Simulation summary

BeHg3CdSTe4 [Pm] by DFT-HSE06 (remark: doubtful: the k-mesh, or the interpolation on it, may be too coarse) -> volume 30.7 Å³/atom
intermetallic Cu8Sn [I4/mmm] by r2SCAN+D3(BJ) -> volume 12.3 Å³/atom
Zn2Ba4N2AsP [Pm] by DFT-r2SCAN -> volume 25.6 Å³/atom
RhPt3In [Cmcm] by MACE-MPA-0 (machine-learned potential) -> volume 16.1 Å³/atom
strontium nickel germanide SrNiGe3 [I4mm] by DFT-r2SCAN -> volume 19.0 Å³/atom
potassium lanthanum hafnium oxide KLaHf2O6 [C2/m] by DFT-PBEsol -> volume 18.5 Å³/atom
PdS [P63/mmc] by PET-OMAD-S (machine-learned potential) -> volume 15.6 Å³/atom; vs experiment: PdS (P42/m): volume 17.07 Å³/atom (diffraction)
lanthanum zinc platinum oxide La2ZnPtO6 [R-3] by DFT-PBEsol -> volume 12.3 Å³/atom
rubidium sodium copper antimonide RbNaCuSb [P21/m] by DFT-r2SCAN -> volume 29.3 Å³/atom
Fe8Pt [I4/mmm] by DFT-PBEsol -> volume 11.7 Å³/atom
rhodium niobium oxide RhNbO4 [P2/c] by DFT-PBEsol -> volume 10.8 Å³/atom
lithium uranium oxide Li6UO6 [R-3m] by DFT-PBEsol -> volume 11.4 Å³/atom; vs experiment: volume 11.35 Å³/atom (diffraction)
intermetallic Ti3MoNi2 [P4/mmm] by EAM (force field) (remark: doubtful: it relaxed to a cell whose proportions differ from the given one's by over 8%) -> volume 15.1 Å³/atom
ZrTiWSi2 [Cmmm] by DFT-r2SCAN -> volume 15.9 Å³/atom
platinum tin niobium sulfide PtSn2Nb2S10 [Cm] by rVV10 -> volume 22.5 Å³/atom
Bi2SSeTe [P21/m] by HSE06+D3 -> volume 30.4 Å³/atom